DFT results

Task: estimate the DFT (PBEsol) result for Na₂SiO₃ [#36] (-1% biaxial strain parallel to (010)).
Answer: energy relative to the unstrained cell 1.093 meV/atom and mean in-plane stress, positive in tension -1.175 GPa

Q: What does PBE+D3(BJ) give for CuPt-ordered AlGaAs₂ (+2% biaxial strain parallel to (0001))?
A: The energy relative to the unstrained cell is 8.458 meV/atom and the mean in-plane stress, positive in tension is 2.914 GPa.

Task: estimate the DFT (PBEsol) result for AlIn₂AsSb₂ [#156] (+1.6% biaxial strain parallel to (0001)).
Answer: lattice constant a 4.484 Å, lattice constant c 10.77 Å, density 5.092 g/cm³, mean distance to the nearest neighbour 2.699 Å, shortest distance from As to its first shell of neighbours 2.651 Å and longest distance from As to its first shell of neighbours 2.658 Å

Q: What does DFT (PBEsol) give for VTiO₄ [#119] (+3.6% strain along the [001] axis, no transverse cell relaxation)?
A: The density of states within about 0.2 eV of the Fermi level is 0.564 states/eV per atom, the spin polarisation near the Fermi level is 98.06 % and the largest spin moment on one atom is 0.970 μB.

Task: estimate the PBE+D3(BJ) result for hexagonal La₂O₃ [#164] ((0001)-plane biaxial strain: +3%, cell clamped out of plane) (remark: without LO-TO splitting).
Answer: highest zone-center phonon 420 cm⁻¹
In the lab, unstrained La2O3 (P-3m1) shows a highest zone-centre phonon of 408 cm⁻¹ (single crystal, Raman spectroscopy).

Q: What does DFT (PBE) give for FeNi [#129] (+1% biaxial strain parallel to (110))?
A: The strain normal to the (110) plane is -1.532 %.

Task: estimate the optB88-vdW result for ε-InSe.
Answer: volume 30.8 Å³ per atom

Task: estimate the r2SCAN+D3(BJ) result for NbMoSe₂Te₂ [#156].
Answer: density 7.059 g/cm³, mean distance to the nearest neighbour 2.630 Å, lattice constant a 3.495 Å, lattice constant c 13.39 Å and mean distance from the Nb site to its 6 nearest neighbours 2.683 Å